First-principles data

Calculations on Fe2BaP2O8 [#148] with r2SCAN yield a cell length a of 4.845 angstrom, a unit cell dimension c of 23.48 angstrom, a ρ of 4.580 g/cm3, a ⟨d_NN⟩ of 1.726 angstrom and a mean nearest-neighbour (NN) distance of iron for a coordination number of 6 of 2.109 angstrom. Measurements on it find a = 4.87, c = 23.36 Å (powder XRD). With r2SCAN+D3(BJ), we obtain for the beryllium selenide BeSe [#129] a cell length a of 3.621 angstrom and a unit cell dimension c of 5.620 angstrom. With r2SCAN, we obtain for a Zn atom occupying an Al lattice site (site 2 of 5) in indium aluminum arsenide In2Al5As7 [#8] (on 1 of 15 sublattice sites) a cell length a of 13.59 angstrom, a lattice parameter b of 4.084 angstrom, a unit cell dimension c of 12.31 angstrom, a mean dopant–neighbour distance over the 4 closest atoms of 2.453 angstrom and a ΔV/V (per-atom volumes) of -0.099 %. With r2SCAN, we obtain for the Ti-Ag-Al compound TiAg2Al [#123] a cell length a of 2.975 angstrom, a unit cell dimension c of 7.514 angstrom, a ρ of 7.258 g/cm3, a ⟨d_NN⟩ of 2.780 angstrom and a minimum nearest-neighbour distance of 2.739 angstrom. Calculations on S substituting for Cl (2-fold site) in TaOCl2Br [C2/m] (1 in 12) with r2SCAN+D3(BJ) yield a cell length a of 13.09 angstrom, a lattice parameter b of 3.799 angstrom, a unit cell dimension c of 11.35 angstrom, a mean dopant–neighbour distance over the 2 closest atoms of 2.556 angstrom and a ΔV/V (per-atom volumes) of 0.009 %. With r2SCAN, we obtain for a Sb atom occupying an In lattice site in chalcopyrite InCuTe2 (on 1 of 8 sublattice sites) a cell length a of 6.265 angstrom, a unit cell dimension c of 12.50 angstrom, a mean dopant–neighbour distance over the 4 closest atoms of 2.986 angstrom and a ΔV/V (per-atom volumes) of 1.161 %. Calculations on the strontium titanium oxide Sr3TiO5 [#140] with HSE06 yield a cell length a of 6.913 angstrom and a unit cell dimension c of 11.44 angstrom. With r2SCAN, we obtain for a Ga atom occupying a Si lattice site in scandium zinc silicide Sc3Zn4Si2 [#157] (on 1 of 6 sublattice sites) a cell length a of 6.481 angstrom, a unit cell dimension c of 4.086 angstrom, a mean dopant–neighbour distance over the 9 closest atoms of 2.717 angstrom and a ΔV/V (per-atom volumes) of 0.628 %.